Computed values

DFT (r2SCAN) predicts that CaRaO2 [Pnma] has a ρ of 6.65 g/cm^3, a formation energy ΔE_cp relative to the most competing phases of 53 meV/atom and a cohesive energy of the solid of 5.13 eV/atom.
r2SCAN, against HSE06's band edges predicts that Nb on Zr's site in monoclinic ZrO2 [P21/c] has a donor ionization energy of 1.43 eV, an acceptor charge transition level referenced to the VBM of 4.29 eV and a distance of the deepest charge transition level from the closer band edge of 1.43 eV.
DFT (r2SCAN) predicts that CuCo2Ge2 [Pmma] has an atomic volume of 13 A^3/atom.
DFT (r2SCAN) predicts that CuNdSrS3 [Pnma] has a B_0 of 56 GPa.
DFT (r2SCAN) predicts that MoSc2 [Cmcm] has an atomic volume of 21 A^3/atom.
hybrid DFT (HSE06) gives ditin trioxide [R-3] a calculated energy gap of 3.5 eV.
DFT (r2SCAN) predicts that cubic perovskite NbBaO3 has a rigidity modulus of 99 GPa and an E-modulus of 253 GPa.
r2SCAN+rVV10, against HSE06's band edges gives a phosphorus-on-sulfur substitution (P(S)) in ordered MgTe0.75S0.25 [Pmm2] an acceptor charge transition level referenced to the VBM of 1.06 eV and a distance of the deepest charge transition level from the closer band edge of 1.06 eV.
RPBE gives a (0001)-oriented surface of D019 Mg0.25Cd0.75 (remark: relaxed again to a volume 10% larger than its try's) a H adsorption energy (RPBE) of 0.48 eV, an O adsorption energy (RPBE) of 0.07 eV and a RPBE adsorption energy of H relative to that of O of 0.41 eV.
r2SCAN+rVV10 predicts that a (010)-oriented surface of Sc5As4Te [Immm] has a γ_surf of 0.8 J/m2.
DFT (r2SCAN) gives a (10-10)-oriented surface of Sn3BaO4 [P-62c] a γ_surf of 0.4 J/m2.
DFT (r2SCAN) predicts that OsEr2 [Pnma] (remark: 4f moments left out) has a magnetization M of 0.0 Bohr magnetons per atom.
DFT (r2SCAN) gives WTiB [Cmcm] an atomic volume of 12 A^3/atom.
hybrid DFT (HSE06) gives ordered MoTe0.5Se1.5 [P21/m] a calculated direct gap E_g^dir of 1.53 eV and a calculated E_g^SOC of 1.18 eV. When MoTe0.5Se1.5 (alloy, P63/mmc) is measured, the optical gap is 1.42 eV (1 layer, photoluminescence peak).
DFT (r2SCAN) gives Tc2Ge [I4/mmm] a mean E_vac for a set of vacancies of 1.07 eV.
hybrid DFT (HSE06) predicts that alpha-TeO2 [P41212] (no spin) has a calculated direct gap E_g^dir of 4.21 eV and a ρ of 5.75 g/cm^3. When TeO2 (P41212) is measured, the density is 5.9 g/cm³. When TeO2 (alpha-TeO2 (paratellurite), P41212) is measured, the smallest direct gap is 3.79 eV (powder, diffuse reflectance spectroscopy).
r2SCAN+U predicts that Y3WO7 [Cmcm] has a rigidity modulus of 69 GPa and an E-modulus of 183 GPa.
r2SCAN+rVV10 predicts that PbPt2Te3 [P-3m1] has a B_0 of 55 GPa.
r2SCAN+rVV10 gives SnWO4 [Pnna] an electron effective mass m* of 1.77 m0.
r2SCAN+rVV10 gives In3GaTe4 [I-42m] a calculated energy gap of 0.0 eV.
r2SCAN+rVV10 gives AuCu3-type Sn3Th a rigidity modulus of 32 GPa and an E-modulus of 84 GPa.
r2SCAN+rVV10, against HSE06's band edges gives Ni on Cu's site in Cu2Ga2Te3S [C2] a distance of the deepest charge transition level from the closer band edge of 0.52 eV, a donor ionization energy of 1.11 eV, an acceptor charge transition level referenced to the VBM of 0.96 eV, a classical capture barrier of 1.32 eV and a peak position of the acceptor luminescence band of 0.83 eV.
DFT (r2SCAN) gives VMoO2 [R-3m] a heat of formation of -1.7 eV/atom.
DFT (r2SCAN) gives Pb7CdCu8Ho8 [Fmm2] (no spin) a ρ of 10.70 g/cm^3 and a D(E_F) of 0.407 per eV per atom.